Simulation summary

According to r2SCAN, with independent particles, ZrSc3O (P4/mmm) has a film's extinction coefficient k at 193 nm of 1.51 and a film's refractive index n at 193 nm of 1.13.
According to r2SCAN+rVV10, HgP2 (P6_3/mmc) has a density of 6.46 g/cm³, an energy above competing phases of 38 meV/atom and a cohesive energy of 2.57 eV/atom.
According to r2SCAN+U, with HSE06's ε∞, Fe9O10 (P-1) has a highest vibration at Γ, with the longitudinal shift of 596 cm⁻¹ and a largest principal refractive index of 2.53.
At the DFT-r2SCAN level, the (111) surface of V6CoNi (Pm-3) (no spin) shows a surface energy of 3.18 J/m2.
According to strained cells' levels (r2SCAN, without spin-orbit coupling), strontium phosphide (I-42d) has a holes' deformation potential of 1.9 eV.
According to DFT-r2SCAN, zinc tin antimonide (102) (I-42d) has a surface energy of 0.56 J/m2.
At the Boltzmann equation in r2SCAN+U, with Cu's mass set to 16 level, delafossite cuprous ferrite (R-3m) (temperature: 300, mass of: Cu, mass: 16.0) shows a mean width of the phonons, as a share of their frequency, at 300 K by the Boltzmann equation in r2SCAN+U, with one element's mass changed of 1.77 %, a share of the lattice thermal conductivity that is tunnelling between modes at 300 K by the Boltzmann equation in r2SCAN+U, with one element's mass changed of 1.01 %, a share of the heat-carrying phonons' scattering that is by four-phonon collisions at 300 K by the Boltzmann equation in r2SCAN+U, with one element's mass changed of 13.9 % and a free path beyond which half of the heat is carried at 300 K by the Boltzmann equation in r2SCAN+U, with one element's mass changed of 117.1 nm.
According to DFT-r2SCAN, AuMgLi4 (0001) (P3m1) has a surface energy of 0.50 J/m2.
At the DFT-HSE06 level, TaZn2N3 (P31m) shows a volume of 12.9 Å³/atom.
According to DFT-r2SCAN, Mo7Ti (101) (P4/mmm) has a surface energy of 3.21 J/m2.
According to r2SCAN+rVV10, AuAsS (P2_1) has an energy of formation of 0.05 eV/atom.
According to HSE06 with spin-orbit coupling where it matters, at 300 K, AlCdSbS (Pmn2_1) has a density-of-states mass of the electrons in HSE06 of 0.15 mₑ.
According to DFT-r2SCAN, Hf2MoPd (P4/mmm) has a volume of 18.1 Å³/atom.
At the r2SCAN+U level, ZrV3O9 (Cc) shows a volume of 17.0 Å³/atom.
According to strained cells' stresses (r2SCAN), GaInCu2Te4 (I-4) (temperature: 600, bands: hse06, carriers: holes, doping: 19) has a longitudinal modulus, as AMSET was given it of 81 GPa.
According to Boltzmann equation in r2SCAN, monoclinic zinc diarsenide has a share of the lattice thermal conductivity that is tunnelling between modes at 300 K by the Boltzmann equation in r2SCAN of 2.00 %, a ratio of the best direction's lattice thermal conductivity to the worst's at 300 K by the Boltzmann equation in r2SCAN of 1.31, a lattice thermal conductivity in its worst direction at 300 K by the Boltzmann equation in r2SCAN of 9.36 W/(m K), a mean width of the phonons, as a share of their frequency, at 300 K by the Boltzmann equation in r2SCAN of 1.00 % and a mean lattice thermal conductivity in r2SCAN at 300 K of 10.4 W/(m K).
At the DFT-r2SCAN level, LiSc3Rh4 (R-3m) shows an energy of formation of -0.87 eV/atom.
At the Boltzmann equation in r2SCAN level, Ir2Ra3O9 (R-3c) (remark: without scattering by spins) shows a ratio of the best direction's lattice thermal conductivity to the worst's at 300 K by the Boltzmann equation in r2SCAN of 1.23, a lattice thermal conductivity in its worst direction at 300 K by the Boltzmann equation in r2SCAN of 1.48 W/(m K) and a mean lattice thermal conductivity in r2SCAN at 300 K of 1.71 W/(m K).
At the DFT-r2SCAN level, the (112) surface of BaZn2Ge2 (I4/mmm) shows a surface energy of 0.68 J/m2.
According to DFT-HSE06, PbAl2O4 (Ama2) has a volume of 14.3 Å³/atom. In the lab, it shows a volume of 14.14 Å³/atom (diffraction).
At the r2SCAN+U level, BaMn2O9P2 (C2) (remark: without scattering by spins) shows a lattice thermal conductivity along a at 300 K by the Boltzmann equation in r2SCAN+U of 4.15 W/(m K), a lattice thermal conductivity along b at 300 K by the Boltzmann equation in r2SCAN+U of 2.72 W/(m K), a lattice thermal conductivity along c at 300 K by the Boltzmann equation in r2SCAN+U of 1.25 W/(m K), a lattice thermal conductivity in its best direction at 300 K by the Boltzmann equation in r2SCAN+U of 4.18 W/(m K) and a mean lattice thermal conductivity with one isotope of each element at 300 K by the Boltzmann equation in r2SCAN+U of 2.69 W/(m K).
At the DFT-HSE06 level, CrTiSbO6 (P42nm) shows a free path beyond which half of the heat is carried at 300 K by the Boltzmann equation in HSE06 of 97.7 nm, a share of the heat-carrying phonons' scattering that is by four-phonon collisions at 300 K by the Boltzmann equation in HSE06 of 2.8 % and a share of the lattice thermal conductivity in HSE06 at 300 K that is left in grains of 50 nm of 42.1 %.
According to DFT-r2SCAN, ScZrNi2SnSb (R3m) has a shear modulus of 77 GPa and a Young's modulus of 191 GPa.
According to r2SCAN+rVV10, Cd2Zn2Te3S (C2) has a net moment of 0.00 μB/atom.
At the r2SCAN, from the optical spectrum level, C15 V2Ta shows a plasma energy of the free electrons of 3.33 eV.
At the DFT-PBEsol level, MoZrN (P4/nmm) shows an energy of formation of -1.26 eV/atom.
At the r2SCAN+rVV10 level, ErNa2KI6 (C2) shows a hydrostatic piezoelectric coefficient of 1.4 pC/N, a least principal strain coefficient in a field along the polar axis of -2.98 pC/N and a largest coupling of a shear thickness vibration of 0.9 %.
At the r2SCAN+D4 level, tetrafluorobenzene (P2_1/c) shows an energy of formation of -0.66 eV/atom.
At the r2SCAN+rVV10 level, 3R-calcium digermanide (10-11) shows a work function of 4.12 eV.
According to DFT-r2SCAN, Ti2Sc2N3 (10-17) (R-3m) has a work function of 3.19 eV.
At the r2SCAN+rVV10 level, ordered HgTe0.75S0.25 (113) (P-4m2) shows a surface energy of 0.28 J/m2.
According to DFT-HSE06, HfCuRbTe3 (Cmcm) has a calculated least direct gap of 0.38 eV, a calculated band gap with spin-orbit coupling of 0.18 eV, a density of 6.30 g/cm³ and an energy above competing phases of 13 meV/atom.